Calculated properties

Compound  Space group  Case  Theory  Remark  Calculated bandgap [eV]  lab value
SiP  R3m  nanosheet, 4L  HSE06+D3  -  1.3  bulk SiP (Cmc21): band gap 1.71 eV
NbCoSi  Pnma  -  HSE  -  0.0  -
CaRbCl3  P4/mbm  -  HSE12  -  6.9  -
Pd2Ti3Hf  P4mm  -  r²SCAN  -  0.0  -
Hg3TeSe2  Pm  -  DFT-LDA  -  0.0  -
ZrReS4  C2/m  sheet, 2 layers  HSE  doubtful: the cells may differ in a second way, such as a distortion that only some of them made, so their differences needn't come from the stated change  0.3  -
KNa2VO4  -  (100) film, about 14 Å thick (on the ordered crystal's own axes), with Se for the outermost O  HSE12  -  3.0  -
RbLi2AsCl6  R-3  -  HSE  -  4.5  -